As measured, Ga2Te5 (I4/m) has a smallest direct gap of 1.36 eV (film, optical absorption corrected for scattering). Calculations on Mg_{Te} (4-fold site) in digallium pentatelluride (space group No. 87) (1/40 substitution) with DFT-HSE06 yield a calculated largest spacing between adjacent energy levels near the Fermi level of 1.709 eV and a calculated gap between the highest occupied and lowest unoccupied levels of 1.709 eV.